Simulation summary

Task: estimate the MACE-MPA-0 (machine-learned potential) result for C5 Hf2 Nb3 (space group R-3m, rhombohedral).
Answer: volume 11.8 Å³ per atom

Q: What does DFT (PBEsol) give for As2 Co2 La1 (space group I4/mmm, tetragonal)?
A: The density of states at the Fermi level is 0.508 states/eV per atom, the spin polarisation near the Fermi level is 5.14 % and the largest spin moment on one atom is 0.786 μB.

Task: estimate the r²SCAN+D3(BJ) result for Mo3 Nb1 Se8 (space group Pmm2, orthorhombic) (-0.75% (001) biaxial strain).
Answer: energy relative to the unstrained cell 1.048 meV/atom and mean in-plane stress, positive in tension -0.945 GPa

Task: estimate the DFT (PBE) result for a 2D sheet of Mo1 Se4 W1 (uniaxial strain of +2.25% in the sheet plane, transverse to the shortest primitive vector, no Poisson relaxation).
Answer: theoretical band gap 1.36 eV

Task: estimate the PET-OMat-S (machine-learned potential) result for Ge1 Mo1 Ni1 Si1 (space group Pmm2, orthorhombic).
Answer: volume 13.5 Å³ per atom

As measured, Cu2HgGeS4 (I-42m) has a volume of 19.84 Å³/atom (diffraction).
Q: What does r2SCAN meta-GGA give for stannite-type Cu2HgGeS4?
A: The volume is 19.9 Å³ per atom.

Task: estimate the PBE+U result for FeSbO4 (space group F222) (+0.8% biaxial strain in the (100) plane).
Answer: largest spin moment on one atom 4.225 μB

Q: What does GFN1-xTB (tight binding) give for TiMoS4 (space group P-6m2) (+3% biaxial strain in the (0001) plane) (remark: doubtful: it relaxed to a cell whose proportions differ from the given one's by over 8%)?
A: The volume is 18.5 Å³ per atom.

Task: estimate the PET-OMat-S (machine-learned potential) result for Co2 Ge1 Ni2 Si3 (space group Pm, monoclinic) (-0.5% (001) biaxial strain).
Answer: volume 12.3 Å³ per atom

Task: estimate the DFT (PBEsol) result for Al1 N6 Sc3 Y2 (space group Cm, monoclinic) (remark: doubtful: the gap is so narrow that the bands may be inverted).
Answer: mean electron effective mass 0.19 electron masses

Q: What does DFT (PBE) give for C1 Si3 (space group P3m1, trigonal) (+1% [0001] uniaxial strain)?
A: The density of states within about 0.2 eV of the Fermi level is 0.227 states/eV per atom, the mean Fermi velocity is 5.114 10⁵ m/s, the energy relative to the unstrained cell is 1.348 meV/atom and the uniaxial stress, positive in tension is 2.681 GPa.

Q: What does DFT-LDA give for Ge1 O4 Sn1 (space group Cmmm, orthorhombic)?
A: The theoretical band gap is 0.91 eV.

Task: estimate the PBE+D3 result for BaSrCd4Si4 (space group Cm) (+2% biaxial strain in the (001) plane) (remark: doubtful).
Answer: density of states within about 0.2 eV of the Fermi level 0.302 states/eV per atom

Task: estimate the MACE-MPA-0+D3(BJ) (machine-learned potential) result for Ga2TeSe (space group P-3m1) (remark: without LO-TO splitting).
Answer: highest zone-center phonon frequency 272 cm⁻¹

Q: What does DFT (PBE) give for Co2 Fe5 In12 (space group P-1, triclinic)?
A: The lattice constant a is 5.542 Å, the lattice constant b is 6.670 Å and the lattice constant c is 9.918 Å.

Q: What does r2SCAN meta-GGA give for Au2 In1 (space group P63/mmc, hexagonal)?
A: The volume is 19.1 Å³ per atom.